(100) SnGeO4 surface [No. 113], 9.3 Å thick layer / PBE0@PBE / valence band maximum below the vacuum level 9.72 eV
Hf2Ga [No. 140] / PBE / average volume per atom 19.9 Å3/atom; vs experiment: volume = 19.74 Å³/atom (diffraction)
SiC (silicon carbide) [No. 44], V_{C}[0], +2.25% biaxial (110) strain, 32-atom supercell, Si-rich conditions / PBE / E_form 3.72 eV
Ag4AlIn3Te8 [No. 5] / RPBE / orientationally averaged effective hole mass (harmonic average) 0.142 mₑ
TiTaC2 [No. 59] / r2SCAN+SOC / N(E) within ~0.4 eV of EF 0.285 states/eV per atom
Si3CGe2 [P3m1], (11-20) surface, 5.5 Å film / AM05 / theoretical energy gap 0.00 eV
(0001) hcp cadmium surface, 7.9 Å thick layer / PBE (remark: doubtful) / N(E) within ~0.2 eV of EF 0.234 states/eV per atom
SnPtS2Se2 [No. 12] / SevenNet-0+D3(BJ) (machine-learned potential) / B0 35 GPa